Computed values

formula & space group & system & theory & result & measured \\
\hline
Rb3Au7 & Cmmm & - & HSEsol & ρ 10.04 g cm⁻³; ΔE vs. competing phases -11 meV/atom & - \\
UNTe & P4/nmm, #129 & - & r2SCAN & ρ 9.60 g cm⁻³; ΔE vs. competing phases -54 meV/atom; cohesion energy 5.62 eV atom⁻¹; density of states at the Fermi energy 0.55 per eV per atom & density = 10.24 g/cm³ (PbFCl type, measured directly, not X-ray density, direct density measurement) \\
BaFeSi$_2$O$_6$ & P4/m, #83 & - & r2SCAN+U & ρ 3.89 g cm⁻³; ΔE vs. competing phases 18 meV/atom & - \\
TlAgS & Pnma & - & r2SCAN & ρ 7.84 g cm⁻³; ΔE vs. competing phases 13 meV/atom; cohesion energy 2.92 eV atom⁻¹ & - \\
LiMo$_2$S$_4$F & P3m1, #156 & - & r2SCAN+rVV10 & ρ 4.40 g cm⁻³; ΔE vs. competing phases 53 meV/atom; cohesion energy 4.84 eV atom⁻¹ & - \\
zinc-blende BN & - & - & r2SCAN & ρ 3.50 g cm⁻³; cohesion energy 6.77 eV atom⁻¹ & density = 3.48 g/cm³ (cubic, zincblende, theoretical density), cohesive energy = 6.76 eV per atom (with the zero-point energy taken out) \\
CrCl & P2/c, #13 & - & r2SCAN+U & ρ 3.40 g cm⁻³ & - \\
V$_2$Pt & P4/nmm, #129 & - & PBE & ρ 10.93 g cm⁻³; ΔE vs. competing phases 342 meV/atom; cohesion energy 5.57 eV atom⁻¹; density of states at the Fermi energy 1.50 per eV per atom & - \\
Y2SnI2 & P-3m1 & no spin & r2SCAN & ρ 4.97 g cm⁻³; cohesion energy 4.12 eV atom⁻¹ & - \\
HfCr$_6$Be$_6$ & Immm, #71 & spin-unpolarized & r2SCAN & ρ 6.54 g cm⁻³; cohesion energy 3.75 eV atom⁻¹; density of states at the Fermi energy 0.62 per eV per atom & - \\
KNaSe & P6$_3$/mmc, #194 & - & r2SCAN+rVV10 & ρ 2.86 g cm⁻³; ΔE vs. competing phases 51 meV/atom; cohesion energy 2.85 eV atom⁻¹ & - \\
CsAg$_2$F$_6$ & Aea2, #41 & - & r2SCAN & ρ 5.03 g cm⁻³; ΔE vs. competing phases 76 meV/atom; cohesion energy 2.95 eV atom⁻¹ & - \\
CrTi$_2$O$_5$ & P2/m, #10 & - & r2SCAN+U & ρ 4.41 g cm⁻³; ΔE vs. competing phases 56 meV/atom & - \\
Fe$_2$VO$_4$F$_2$ & P2$_1$, #4 & - & r2SCAN+U & ρ 4.58 g cm⁻³ & - \\
Ca3ReN3 & P63/m & - & r2SCAN & ρ 4.84 g cm⁻³; ΔE vs. competing phases 70 meV/atom; cohesion energy 4.95 eV atom⁻¹; density of states at the Fermi energy 0.31 per eV per atom & - \\
LaCm$_3$O$_6$ & P3m1, #156 & - & r2SCAN & ρ 10.55 g cm⁻³; ΔE vs. competing phases 10 meV/atom; cohesion energy 6.77 eV atom⁻¹ & - \\
MnP & P-6m2, #187 & - & r2SCAN & ρ 4.87 g cm⁻³; ΔE vs. competing phases 156 meV/atom; cohesion energy 3.71 eV atom⁻¹; density of states at the Fermi energy 0.28 per eV per atom & MnP (Pnma): density = 5.776 g/cm³ (X-ray) \\
LiAuO2 & Immm & - & r2SCAN+rVV10 & ρ 7.88 g cm⁻³; ΔE vs. competing phases 197 meV/atom; cohesion energy 3.63 eV atom⁻¹ & - \\
Na$_3$BiO$_4$ & C2/m, #12 & - & r2SCAN & ρ 5.57 g cm⁻³; cohesion energy 3.62 eV atom⁻¹ & - \\
BaLu(BO3)(CO3) & P21/m & - & PBE & ρ 5.45 g cm⁻³; ΔE vs. competing phases 21 meV/atom; cohesion energy 6.54 eV atom⁻¹ & - \\
ZrCoAs & P6$_3$mc, #186 & - & r2SCAN & ρ 8.01 g cm⁻³; cohesion energy 5.22 eV atom⁻¹; density of states at the Fermi energy 0.087 per eV per atom & - \\
PbWO$_4$ & I4$_1$/amd, #141 & - & r2SCAN & ρ 7.26 g cm⁻³; cohesion energy 5.72 eV atom⁻¹ & PbWO4 (I41/a): density = 8.46 g/cm³ (given as specific gravity) \\
Lu$_3$BO$_6$ & Cmc2$_1$, #36 & - & PBE & ρ 8.89 g cm⁻³; ΔE vs. competing phases 70 meV/atom; cohesion energy 6.97 eV atom⁻¹ & - \\
Ruddlesden-Popper SrLa$_2$Al$_2$O$_7$ & I4/mmm, #139 & - & r2SCAN & ρ 6.09 g cm⁻³; ΔE vs. competing phases 5 meV/atom; cohesion energy 6.57 eV atom⁻¹ & - \\